First-principles data

Experiment gives In (I4/mmm) a volume of 26.02 Å³/atom (diffraction). Calculations on fcc indium metal with PET-OMat-S (machine-learned potential) yield a mean atomic volume of 27.5 Å³ per atom.
With DFT (PBE), we obtain for Ba1 Cu1 O4 Ti1 (I4mm, No. 107) (at 8 GPa) a mean atomic volume of 12.5 Å³ per atom.
With DFT (PBEsol), we obtain for Al1 I1 Li1 P1 (R3m, No. 160) a mean atomic volume of 26.1 Å³ per atom.
Calculations on ordered W$_{0.5}$Mo$_{0.5}$ (R-3m, No. 166) with DFT (PBE) yield a mean atomic volume of 16.4 Å³ per atom.
With PET-OMAD-S (machine-learned potential), we obtain for Al1 In1 N6 Sc4 (C2, No. 5) a mean atomic volume of 10.9 Å³ per atom.
Calculations on ordered Cd$_{0.5}$Zn$_{0.5}$O (Cm, No. 8) (Cm order with 50% unlike pairs) with MACE-MPA-0 (machine-learned potential) yield a mean atomic volume of 14.6 Å³ per atom.
Experimentally, SnTe (Fm-3m) has a volume of 31.11 Å³/atom (diffraction). With DFT (PBE), we obtain for cubic tin monotelluride a mean atomic volume of 32.9 Å³ per atom.
With PET-OMat-S (machine-learned potential), we obtain for ordered Mg$_{0.5}$Cd$_{0.5}$Se (P3m1, No. 156) (+0.75% biaxial strain in the (11-20) plane) a mean atomic volume of 28.6 Å³ per atom.